Computed values

vdW-DF-cx predicts that PtAl3 (space group P-3m1) (on the lattice of CuAl3) has a density of states within about 0.2 eV of the Fermi level of 0.379 states/eV per atom and a mean Fermi velocity of 7.878 10⁵ m/s.
r2SCAN+SOC predicts that SrIrAl4Si2 (space group P4/mmm) (on the lattice of CaIrAl4Si2) has a density of states within about 0.2 eV of the Fermi level of 0.187 states/eV per atom.
r2SCAN gives In5N4P (space group R3m) (-2.25% uniaxial strain along [0001], other dimensions held) a density of states within about 0.2 eV of the Fermi level of 0.065 states/eV per atom, an energy relative to the unstrained cell of 6.099 meV/atom and a uniaxial stress, positive in tension of -5.018 GPa.
r2SCAN+SOC gives Ta3IrGa5 (space group P-62m) a density of states within about 0.2 eV of the Fermi level of 0.633 states/eV per atom.
OFR2 predicts that TiWCoCu (space group Pmmm) (+2% uniaxial strain along [001]) has a density of states within about 0.2 eV of the Fermi level of 0.878 states/eV per atom, a mean Fermi velocity of 3.799 10⁵ m/s, an energy relative to the unstrained cell of 2.401 meV/atom and a uniaxial stress, positive in tension of 3.336 GPa.
SCAN predicts that TaRe3 (space group P2/m) has a density of states within about 0.2 eV of the Fermi level of 0.784 states/eV per atom and a mean Fermi velocity of 5.779 10⁵ m/s.
mBEEF gives ZrTe (space group P-6m2) (+1.6% biaxial strain in the (10-10) plane) a density of states within about 0.2 eV of the Fermi level of 0.133 states/eV per atom, an energy relative to the unstrained cell of 5.952 meV/atom and a mean in-plane stress, positive in tension of 2.679 GPa.
HSEsol predicts that ZrIn3 (space group I4/mmm) (+2.4% biaxial strain in the (001) plane) has a density of states within about 0.2 eV of the Fermi level of 0.333 states/eV per atom, a mean Fermi velocity of 7.039 10⁵ m/s, an energy relative to the unstrained cell of 15.21 meV/atom and a mean in-plane stress, positive in tension of 4.586 GPa.
WC+SOC gives ordered Ta0.5Nb0.5Al3 (space group P4/mmm) a density of states within about 0.2 eV of the Fermi level of 0.772 states/eV per atom.
PBEsol+SOC gives CaLaPdZn (space group Amm2) a density of states within about 0.2 eV of the Fermi level of 0.759 states/eV per atom and a mean Fermi velocity of 3.249 10⁵ m/s.
r2SCAN predicts that Ti3Cu2 (space group I4/mmm) has a density of states within about 0.2 eV of the Fermi level of 1.038 states/eV per atom.
PBEsol predicts that TaNb2Mo5 (space group I4/mmm) (on the lattice of TaW2Mo5) has a density of states within about 0.2 eV of the Fermi level of 0.502 states/eV per atom.
r2SCAN gives VSi (space group P213) a density of states within about 0.2 eV of the Fermi level of 0.447 states/eV per atom.
PBEsol predicts that Sr3N2 (space group P-3m1) has a density of states within about 0.2 eV of the Fermi level of 0.860 states/eV per atom.
r2SCAN+rVV10 predicts that Nb3Ni2 (space group I4/mmm) has a density of states within about 0.2 eV of the Fermi level of 0.891 states/eV per atom.
rMS-RPBEl predicts that Ti5VNiPd (space group Pmm2) has a density of states within about 0.2 eV of the Fermi level of 1.111 states/eV per atom.
LDA gives ε-Mn4N (+1% uniaxial strain along [001]) a density of states within about 0.2 eV of the Fermi level of 1.404 states/eV per atom, a spin polarisation near the Fermi level of 15.17 % and a largest spin moment on one atom of 3.140 μB. In the lab, unstrained Mn4N (antiperovskite, Pm-3m) shows an ordered moment of 3.53 μB (powder, for Mn, 300 K, corner site Mn(I), neutron diffraction).
PBEsol predicts that AuCu2SbS4 (space group I-42m) has a density of states within about 0.2 eV of the Fermi level of 0.248 states/eV per atom, an elastic constant C11 of 97.04 GPa, an elastic constant C12 of 71.29 GPa, an elastic constant C13 of 69.93 GPa, an elastic constant C33 of 95.69 GPa and an elastic constant C44 of -13.69 GPa.
HSE06 predicts that Pt5Pd3 (space group R-3m) has a density of states within about 0.2 eV of the Fermi level of 1.241 states/eV per atom.
r2SCAN predicts that ScPdZn (space group Cmcm) has a density of states within about 0.2 eV of the Fermi level of 0.548 states/eV per atom, a Drude plasma energy (mean over directions) of 4.830 eV and a resistivity times mean free path, ρλ (mean over directions) of 12.84 10⁻¹⁶ Ω m².
r2SCAN gives Pd (space group Fm-3m) a density of states within about 0.2 eV of the Fermi level of 2.146 states/eV per atom, a mean Fermi velocity of 2.937 10⁵ m/s, a Drude plasma energy (mean over directions) of 7.291 eV and a resistivity times mean free path, ρλ (mean over directions) of 4.484 10⁻¹⁶ Ω m². In the lab, Pd (Fm-3m) shows a plasma energy of 5.46 eV (Drude fit by eye to infrared optical constants).
HSE06 predicts that Au5AgSi (space group P4/mmm) (remark: doubtful) has a density of states within about 0.2 eV of the Fermi level of 0.315 states/eV per atom.
SCAN+rVV10 predicts that LaPd2Ga (space group R-3m) (on the lattice of LaPd2Sn) has a density of states within about 0.2 eV of the Fermi level of 0.523 states/eV per atom and a mean Fermi velocity of 5.798 10⁵ m/s.
HSE06 gives ZnRuAs (space group P4/nmm) a density of states within about 0.2 eV of the Fermi level of 0.333 states/eV per atom, a shear modulus (Hill average) of 71.52 GPa, a Young's modulus (Hill average) of 184.3 GPa, an elastic constant C11 of 256.5 GPa, an elastic constant C12 of 95.53 GPa and an elastic constant C13 of 84.97 GPa.